crystal	space group	case	theory	remark	result	observed
orthorhombic palladium tetrafluoride	Fdd2, No. 43	-	PBE0-1/3	-	computed largest energy gap near the Fermi level 4.741 eV; computed energy gap between occupied and unoccupied states 4.741 eV	-
rhombohedral gallium(II) sulfide	R-3m, No. 166	beryllium incorporated on the sulfur sublattice, 1 in 14	mTASK	-	computed largest energy gap near the Fermi level 1.646 eV; computed energy gap between occupied and unoccupied states 1.646 eV	GaS (3-layer polytype, R-3m): band gap = 2.55 eV (film, room-temperature photoluminescence)
GaAlAsSb	P1	neutral Sb-on-As antisite (site 2 of 3), 36-atom cell	GW (G₀W₀@r2SCAN)	-	computed largest energy gap near the Fermi level 1.199 eV; computed energy gap between occupied and unoccupied states 1.199 eV	-
rhombohedral AgBS2	R3c, No. 161	-	HSE06	-	computed largest energy gap near the Fermi level 3.055 eV; computed energy gap between occupied and unoccupied states 3.055 eV	-
hexagonal AsPbRb	P63mc, No. 186	-	M06-2X	-	computed largest energy gap near the Fermi level 2.044 eV; computed energy gap between occupied and unoccupied states 2.044 eV	-
zincblende gallium phosphide	-	beryllium incorporated on the gallium sublattice, 1 in 16	r2SCAN	-	computed largest energy gap near the Fermi level 1.826 eV; computed energy gap between occupied and unoccupied states 0.000 eV	undoped GaP (F-43m): band gap = 2.26 eV (300 K)
wurtz-stannite Cu2MgSe4Si	-	iron incorporated on the magnesium sublattice, 1 in 8	PBEsol	-	computed largest energy gap near the Fermi level 0.339 eV; computed energy gap between occupied and unoccupied states 0.339 eV	-
monoclinic CuScSe2	P2/m, No. 10	bromine incorporated on the selenium sublattice (next to 2 Cu and 3 Sc), 6.25% Br	HSE06	-	computed largest energy gap near the Fermi level 1.144 eV; computed energy gap between occupied and unoccupied states 0.000 eV	-
rhombohedral Br6InKSr2	R3, No. 146	neutral potassium-on-strontium antisite (site 2 of 2), 30-atom cell	HISS	-	computed largest energy gap near the Fermi level 2.742 eV; computed energy gap between occupied and unoccupied states 1.097 eV; net spin magnetization integrated over the cell 1 Bohr magnetons; largest atomic spin magnetic moment 0.400 Bohr magnetons	-
rhombohedral Ba3F3Se	R-3, No. 148	-	TM	-	computed largest energy gap near the Fermi level 2.136 eV; computed energy gap between occupied and unoccupied states 0.302 eV	-
CdAl2Te4	P-42m	Mg substituting for Al, 1 in 8	rev-vdW-DF2	-	computed largest energy gap near the Fermi level 1.397 eV; computed energy gap between occupied and unoccupied states 0.000 eV	-
triclinic O8SnV3	P1, No. 1	-	HISS	-	computed largest energy gap near the Fermi level 3.133 eV; computed energy gap between occupied and unoccupied states 3.133 eV; largest atomic spin magnetic moment 0.854 Bohr magnetons	-
triclinic K2N2O5	P1, No. 1	-	r2SCAN	-	computed largest energy gap near the Fermi level 2.900 eV; computed energy gap between occupied and unoccupied states 2.900 eV	-
SrY2Te4	Cmcm	Se substituting for Te (next to 4 Y), 1 in 16	CAM-B3LYP	-	computed largest energy gap near the Fermi level 4.325 eV; computed energy gap between occupied and unoccupied states 4.325 eV	-
MgCrGaS4	Imma	neutral Cr vacancy, 28-atom cell	DD-r2SCANH	doubtful: the moment doesn't fit the electron count, so bands are partly filled on this k-mesh	computed largest energy gap near the Fermi level 0.351 eV; computed energy gap between occupied and unoccupied states 0.000 eV; net spin magnetization integrated over the cell 11 Bohr magnetons; largest atomic spin magnetic moment 2.938 Bohr magnetons	-
trigonal Al2As3Ga	P3m1, No. 156	germanium incorporated on the arsenic sublattice (next to 1 Al and 3 Ga), 1 in 12	r2SCAN	doubtful: the moment doesn't fit the electron count, so bands are partly filled on this k-mesh	computed largest energy gap near the Fermi level 1.217 eV; computed energy gap between occupied and unoccupied states 0.000 eV	-
double perovskite strontium aluminum tantalate	-	bismuth incorporated on the strontium sublattice, 1 in 8	HSE06	-	computed largest energy gap near the Fermi level 3.372 eV; computed energy gap between occupied and unoccupied states 1.450 eV; net spin magnetization integrated over the cell 1 Bohr magnetons; largest atomic spin magnetic moment 0.323 Bohr magnetons	-
triclinic Ga8SSe3Te4	P1, No. 1	neutral missing tellurium atom (site 1 of 4), 32-atom cell	PBE0	-	computed largest energy gap near the Fermi level 1.173 eV; computed energy gap between occupied and unoccupied states 1.173 eV	-
orthorhombic strontium carbonate	Ama2, No. 40	silicon incorporated on the carbon sublattice, 1 in 6	RS-DDH	-	computed largest energy gap near the Fermi level 8.174 eV; computed energy gap between occupied and unoccupied states 8.174 eV	-
orthorhombic nickel carbodiimide	Cmcm, No. 63	oxygen incorporated on the nitrogen sublattice, 1 in 16	HSE12s	doubtful: the run may have ended in a false, metastable or unconverged electronic or spin state	computed largest energy gap near the Fermi level 3.808 eV; computed energy gap between occupied and unoccupied states 0.000 eV; net spin magnetization integrated over the cell 0.000 Bohr magnetons	-
rhombohedral AgCaClSe	R-3m, No. 166	lead incorporated on the silver sublattice, 1 in 8	HSE06+D3(BJ)	-	computed largest energy gap near the Fermi level 2.333 eV; computed energy gap between occupied and unoccupied states 0.117 eV; net spin magnetization integrated over the cell 1 Bohr magnetons; largest atomic spin magnetic moment 0.111 Bohr magnetons	-
cubic zirconium vanadate	Pa-3, No. 205	ruthenium incorporated on the vanadium sublattice, 1 in 8	HSE06	doubtful	computed largest energy gap near the Fermi level 1.187 eV; computed energy gap between occupied and unoccupied states 1.187 eV	undoped ZrV2O7 (Pa-3): optical gap = 2.05 eV (ceramic, 298 K, UV-vis absorption)
trigonal Fe3NbO14Si2Sr3	P321, No. 150	-	r2SCAN0	not the ground state	computed largest energy gap near the Fermi level 5.105 eV; computed energy gap between occupied and unoccupied states 5.105 eV; largest atomic spin magnetic moment 4.239 Bohr magnetons	ordered moment = 3.87 μB (for Fe, 1.8 K, neutron powder diffraction)
rhombohedral CaNi2O8P2	R-3, No. 148	neutral missing oxygen atom (3-fold site), 52-atom cell	r2SCAN50	-	computed largest energy gap near the Fermi level 8.829 eV; computed energy gap between occupied and unoccupied states 8.829 eV; net spin magnetization integrated over the cell 0.000 Bohr magnetons; largest atomic spin magnetic moment 1.842 Bohr magnetons	-
rhombohedral calcium stannate	R-3, No. 148	hafnium incorporated on the calcium sublattice, 1 in 6	SCAN	-	computed largest energy gap near the Fermi level 1.323 eV; computed energy gap between occupied and unoccupied states 0.825 eV	undoped CaSnO3 (R-3): band gap = 4.4 eV (powder, optical absorption)
trigonal HgSe3TeZn3	P3m1, No. 156	neutral missing selenium atom (site 3 of 3), 32-atom cell	HISS	-	computed largest energy gap near the Fermi level 0.634 eV; computed energy gap between occupied and unoccupied states 0.634 eV	-
trigonal Al3In2N8Sc3	P3m1, No. 156	lutetium incorporated on the scandium sublattice (site 2 of 3), 16.7% Lu	r2SCANh+SOC	-	computed largest energy gap near the Fermi level 2.221 eV; computed energy gap between occupied and unoccupied states 2.221 eV	-
monoclinic BaGaS4Sb	P21/m, No. 11	-	DD-RSH-CAM	-	computed largest energy gap near the Fermi level 3.361 eV; computed energy gap between occupied and unoccupied states 3.361 eV	-
orthorhombic Cs2PdTe2	Pbam, No. 55	neutral missing tellurium atom, 30-atom cell	HSE06	-	computed largest energy gap near the Fermi level 0.644 eV; computed energy gap between occupied and unoccupied states 0.644 eV	-
tetragonal CsRbTe	P4/nmm, No. 129	neutral rubidium-on-cesium antisite, 24-atom cell	RS-DDH	-	computed largest energy gap near the Fermi level 3.578 eV; computed energy gap between occupied and unoccupied states 3.578 eV	-
rhombohedral Ba4BrFN2	R-3m, No. 166	oxygen incorporated on the nitrogen sublattice, 1 in 8	HSE06	-	computed largest energy gap near the Fermi level 1.703 eV; computed energy gap between occupied and unoccupied states 0.000 eV	-
monoclinic Br4KNaTl2	P2/m, No. 10	lead incorporated on the thallium sublattice (site 1 of 2), 1 in 8	B3PW91	-	computed largest energy gap near the Fermi level 2.033 eV; computed energy gap between occupied and unoccupied states 1.450 eV; net spin magnetization integrated over the cell 1 Bohr magnetons; largest atomic spin magnetic moment 0.276 Bohr magnetons	-